Simulation summary

At the DFT (PBEsol) level, Hf2BTe [R-3m] shows an electron-phonon resistivity at 300 K of 26 μΩ·cm.

At the DFT (PBEsol) level, InAl2P2Sb [Cm] (uniaxial strain ε = +1.2% along [100]) shows a softest optical mode frequency at q = 0 (negative if unstable) of 65.08 cm^-1, a directionally averaged lattice thermal conductivity κ_L at room temperature of 18.39 W m-1 K-1 and a direction-averaged lattice contribution to the thermal conductivity at room temperature with every element isotopically pure of 18.50 W m-1 K-1.

According to DFT (r2SCAN), Al2InP3 [P6_322] (-1.2% biaxial strain parallel to (10-10)) has a mean density of states in a window of roughly ±0.4 eV centred on E_F of 0.266 states/eV per atom, an elastic strain energy of 2.670 meV/atom and an average in-plane stress (tensile positive) of -2.158 GPa.

According to WC, cubic Mn2RuSn [F-43m] has a calculated bandgap of 0.0 eV.

At the DFT (PBEsol) level, CaRu2GeAs [I4mm] (with the lattice vectors of SrRu2GeAs) shows a mean density of states in a window of roughly ±0.2 eV centred on E_F of 0.573 states/eV per atom, an isotropically averaged Drude plasma energy of 3.700 eV, a free-carrier plasma energy in the ab plane of 3.442 eV, an intraband plasma frequency ω_p (E ∥ c) of 4.169 eV, a direction-averaged resistivity scaling figure of merit (ρ_0λ) of 15.99 10⁻¹⁶ Ω m² and a ρλ figure of merit for basal-plane transport of 18.24 10⁻¹⁶ Ω m².

According to hybrid DFT (HSE06), Ba3MoO6 [C2/m] (-1% biaxial strain parallel to (010)) has a calculated bandgap of 3.3 eV.

At the vdW-DF3-opt2 level, Ag2GaBTeSe3 [P1] (remark: doubtful: it includes the strain energy of another functional's geometry) shows an enthalpy of mixing ΔH_mix from the I-4 end members Ag2GaBSe4 and Ag2GaBTe4 of 5.329 meV/atom.

According to PBEsol+D3, sphalerite (ZnS) (-0.5% biaxial strain parallel to (111)) has a volume per atom of 19 Å³/atom. As measured, unstrained ZnS (F-43m) has a volume of 19.09 Å³/atom (diffraction).

According to DFT (r2SCAN), TaFeCoSi [F-43m] has a calculated density of 10.87 g/cm3, a mean nearest-neighbour (NN) spacing of 2.524 angstrom, an a of 5.828 angstrom and a Ta-site bond length averaged over the 8 nearest neighbours of 2.524 angstrom.

At the DFT (PBEsol) level, BGaAlP3 [P3m1] shows a shear sound speed (polycrystalline) of 4.314 km s⁻¹ and a Debye temperature (elastic) of 551.4 K.

At the hybrid DFT (HSE06) level, HgZn7S6Se2 [P3m1] shows a calculated bandgap of 2.0 eV.

According to hybrid DFT (HSE06), SrCuZnGa2 [I-4m2] has a heat of formation of -0.3 eV atom⁻¹.